Computed values

At the rSCAN level, SnMoSSe3 (P3m1, No. 156) shows a density of states within about 0.2 eV of the Fermi level of 0.129 states/eV per atom. At the PBEsol level, fluorite-type SnO2 (on the lattice of ZrO2) shows a lowest optical phonon at the zone centre (negative if imaginary) of 322.3 cm⁻¹. According to MACE-MPA-0 (machine-learned potential), CuMnO2 (P-1, No. 2) (+4.5% biaxial strain in the (001) plane, other dimensions held) has an energy relative to the unstrained cell of 29.39 meV/atom and a mean in-plane stress, positive in tension of 7.954 GPa. According to LDA, CsPbBr3 (Pm-3m, No. 221) (on the lattice of CsPbI3) has a mean electron effective mass of 0.24 m_e. According to PBEsol, PrAg2Si2 (I4/mmm, No. 139) has a net magnetic moment of 0.43 μB/atom. At the PBEsol level, willemite-II Si3N4 (I-43d, No. 220) (at 6 GPa) (remark: without LO-TO splitting) shows a highest zone-center phonon frequency of 948 cm-1. When Si3N4 (P63/m) at ambient pressure is measured, the highest zone-centre phonon is 1047 cm⁻¹ (Raman). At the PBE+SOC level, δ-WN (P-6m2, No. 187) shows a formation energy of -0.08 eV/atom. Experiment gives WN (P-6m2) a formation enthalpy of -24.5 kJ/mol (δ, WC-type, 298 K). At the r2SCAN level, wurtzite ZnSe (remark: doubtful: it includes the strain energy of another functional's geometry) shows an energy relative to the zinc blende structure of 4.17 meV/atom.